At the r2SCAN meta-GGA level, spinel Lu2MnS4 shows a volume of 23.1 Å³ per atom. In the lab, Lu2MnS4 (Fd-3m) shows a volume of 23.26 Å³/atom (diffraction).
At the r2SCAN+rVV10 level, ZnAlPSe (space group Pmn21) (temperature: 300) shows a lattice thermal conductivity along c at 300 K by the Boltzmann equation in r2SCAN of 15.43 W/(m K).
According to harmonic phonons (r2SCAN+U, with PBEsol+U's Born charges), Sr2NiWO6 (space group I4/m) has a lowest optical phonon at Γ (negative if imaginary) by r2SCAN+U of 26 cm⁻¹, a highest phonon at Γ without the LO shift by r2SCAN+U of 853 cm⁻¹, a lowest phonon among the waves that double the cell (negative if imaginary) by r2SCAN+U of 25 cm⁻¹, a most imaginary phonon (negative, or 0 if there is none) by r2SCAN+U of 0 cm⁻¹, a top of the phonon spectrum by r2SCAN+U of 853 cm⁻¹ and a mean phonon frequency by r2SCAN+U of 322 cm⁻¹. In experiments on it, the highest zone-centre phonon is 850 cm⁻¹ (powder, Raman).
At the r2SCAN meta-GGA level, ZnInAsTe (space group R3m) shows a lattice thermal conductivity in its best direction at 300 K by the Boltzmann equation in r2SCAN of 12.63 W/(m K).
At the r2SCAN, from the Fermi surface level, Ta2Be (space group I4/mcm) shows a mean plasma frequency of 4.19 eV.
At the r2SCAN meta-GGA level, HfRhSn (space group P-62c) shows a shear modulus of 72 GPa and a Young's modulus of 188 GPa.
According to r2SCAN meta-GGA, the (100) SrVS3 surface (space group Cmc21) has an ionization potential of 4.91 eV.
At the HSE06 hybrid DFT level, sillimanite (Al2SiO5) (space group Pnma) shows a calculated least direct gap of 7.28 eV. When it is measured, the band gap is 9.1 eV (single crystal, XPS valence edge plus core-level electron energy loss onset).